{"formula": "ZnTe", "sg": "F-43m", "case": "+1% biaxial strain in the (111) plane", "lab value": "unstrained ZnTe (F-43m): Debye temperature = 220 K", "xc": "PBEsol", "transverse acoustic velocity vT in polycrystalline form [km s⁻¹]": 2.059, "Debye temperature from elastic wave velocities [K]": 224.4}
{"formula": "cubic AgLi3Cl4", "sg": "Pm-3m, No. 221", "xc": "PBEsol", "transverse acoustic velocity vT in polycrystalline form [km s⁻¹]": 2.327, "Debye temperature from elastic wave velocities [K]": 296.0}
{"formula": "alpha-GeTe", "sg": "R3m, No. 160", "case": "+0.8% (0001) biaxial strain", "lab value": "unstrained GeTe (rhombohedral, R3m): transverse speed of sound = 1.959 km/s (ceramic, 300 K, ultrasonic flaw detector); unstrained GeTe (trigonal, distorted NaCl, R3m): Debye temperature = 205 K (calorimetric, three-dimensional Debye fit, 50 K to room temperature)", "xc": "PBEsol", "transverse acoustic velocity vT in polycrystalline form [km s⁻¹]": 2.198, "Debye temperature from elastic wave velocities [K]": 242.8}
{"formula": "cubic ordered SrSe0.25S0.75", "sg": "Pm-3m, No. 221", "xc": "PET-OMAD-S (machine-learned potential)", "transverse acoustic velocity vT in polycrystalline form [km s⁻¹]": 2.780, "Debye temperature from elastic wave velocities [K]": 304.3}
{"formula": "cubic ordered Sr0.25Ca0.75", "sg": "Pm-3m, No. 221", "xc": "PBEsol", "transverse acoustic velocity vT in polycrystalline form [km s⁻¹]": 1.930, "Debye temperature from elastic wave velocities [K]": 182.9}
{"formula": "trigonal AlSrSiH", "sg": "P3m1, No. 156", "case": "-2.25% (0001) biaxial strain", "xc": "PBEsol", "transverse acoustic velocity vT in polycrystalline form [km s⁻¹]": 3.682, "Debye temperature from elastic wave velocities [K]": 463.8}
{"formula": "cubic ordered K0.75Li0.25Br", "sg": "Pm-3m, No. 221", "xc": "PBE", "transverse acoustic velocity vT in polycrystalline form [km s⁻¹]": 1.762, "Debye temperature from elastic wave velocities [K]": 179.1}
{"formula": "tetragonal ordered BaSe0.5S0.5", "sg": "P4/mmm, No. 123", "xc": "LDA", "transverse acoustic velocity vT in polycrystalline form [km s⁻¹]": 2.284, "Debye temperature from elastic wave velocities [K]": 237.0}
{"formula": "trigonal AlGaInN3", "sg": "P3m1, No. 156", "case": "-0.8% (0001) biaxial strain", "xc": "PBEsol", "transverse acoustic velocity vT in polycrystalline form [km s⁻¹]": 3.781, "Debye temperature from elastic wave velocities [K]": 546.0}
{"formula": "orthorhombic PbGe3O8", "sg": "Immm, No. 71", "xc": "PET-OMAD-S (machine-learned potential)", "transverse acoustic velocity vT in polycrystalline form [km s⁻¹]": 3.261, "Debye temperature from elastic wave velocities [K]": 495.2}
{"formula": "tetragonal ordered In0.25Ga0.25Al0.5N", "sg": "P-42m, No. 111", "xc": "PBEsol", "transverse acoustic velocity vT in polycrystalline form [km s⁻¹]": 4.236, "Debye temperature from elastic wave velocities [K]": 616.7}
{"formula": "trigonal Al3P2As", "sg": "P3m1, No. 156", "xc": "LDA", "transverse acoustic velocity vT in polycrystalline form [km s⁻¹]": 3.952, "Debye temperature from elastic wave velocities [K]": 476.4}
{"formula": "cubic ordered Cs0.25K0.75F", "sg": "Pm-3m, No. 221", "xc": "PET-OMAD-S (machine-learned potential)", "transverse acoustic velocity vT in polycrystalline form [km s⁻¹]": 2.111, "Debye temperature from elastic wave velocities [K]": 253.1}
{"formula": "rhombohedral GaBP2", "sg": "R3m, No. 160", "xc": "PBE+D3(BJ)", "transverse acoustic velocity vT in polycrystalline form [km s⁻¹]": 4.627, "Debye temperature from elastic wave velocities [K]": 608.4}
{"formula": "tetragonal InBN2", "sg": "P-4m2, No. 115", "case": "-0.5% (001) biaxial strain", "xc": "PBEsol", "transverse acoustic velocity vT in polycrystalline form [km s⁻¹]": 4.212, "Debye temperature from elastic wave velocities [K]": 652.8}
{"formula": "cubic Sc3LaP4", "sg": "Pm-3m, No. 221", "xc": "PBEsol", "transverse acoustic velocity vT in polycrystalline form [km s⁻¹]": 3.722, "Debye temperature from elastic wave velocities [K]": 449.2}